With HSE06@PBE, we obtain for thortveitite-type indium germanate (No. 12) (at 3 GPa) a calculated minimum direct band gap of 3.595 eV. Experiment gives In2Ge2O7 (C2/m) at ambient pressure a band gap of 4.43 eV.
Calculations on orthorhombic zinc germanium nitride (No. 33) (+2.4% biaxial strain in the (010) plane, other dimensions held) with HSE06@PBE yield a calculated minimum direct band gap of 2.609 eV. Experiment gives unstrained ZnGeN2 (Pna21) a band gap of 3.4 eV (direct).
With GW (G₀W₀@PBEsol), we obtain for ordered Hf0.25Zr0.75O2 (No. 115) (+6.75% shear strain between [001] and [110]) a calculated minimum direct band gap of 5.878 eV.
With PBE0@PBE, we obtain for ordered Hf0.5Zr0.5S2 (No. 164) (at 1 GPa) a calculated minimum direct band gap of 3.141 eV.
With DFT (PBE), we obtain for CsCuH4SO5 (No. 8) a calculated minimum direct band gap of 2.589 eV.
With DFT (PBEsol), we obtain for a two-dimensional crystal of TiBr2 (titanium dibromide) (+1.2% uniaxial strain along a shortest lattice vector) a calculated minimum direct band gap of 0.346 eV.
Calculations on zinc-blende Si0.5Ge0.5 with PBE0 yield a calculated minimum direct band gap of 3.296 eV.
Calculations on cubic cesium antimonide (-3% uniaxial strain along [110], other dimensions held) with HSE06@PBE yield a calculated minimum direct band gap of 1.665 eV. Measurements on unstrained Cs3Sb (alloy, Fd-3m) find a band gap of 1.6 eV (300 K).
Calculations on InGa3Al2N6 (Pm) (+1% uniaxial strain along [010]) with HSE06@PBE yield a calculated minimum direct band gap of 2.699 eV.
With HSE06@PBE, we obtain for CsGeI3 (R3m) a calculated minimum direct band gap of 1.296 eV. In the lab, CsGeI3 (R3m) shows a band gap of 1.6 eV.
With HSE06@PBE, we obtain for ordered Ge0.25Si0.75O2 (No. 81) (+3% uniaxial strain along [100]) a calculated minimum direct band gap of 7.028 eV.
With DFT (PBEsol), we obtain for Si2GeO6 (No. 5) (+1.6% biaxial strain in the (010) plane, other dimensions held) a calculated minimum direct band gap of 4.602 eV.
Calculations on ZnLa4HgSe8 (I-4) with DFT (PBE) yield a calculated minimum direct band gap of 1.448 eV.
With DFT (PBEsol), we obtain for Ga2O3 (Pbcn) a calculated minimum direct band gap of 2.465 eV. Experimentally, Ga2O3 (β, C2/m) has a smallest direct gap of 4.9 eV (ARPES).
With DFT (PBE), we obtain for InF3 (Pm-3m) (on the lattice of ScF3) a calculated minimum direct band gap of 4.983 eV. Experiment gives unstrained InF3 (R-3c) a band gap of 8.2 eV.
With DFT (PBE), we obtain for In2O3 (indium oxide) (No. 191) a calculated minimum direct band gap of 0.579 eV. When In2O3 (cubic, Ia-3) is measured, the band gap is 2.8 eV.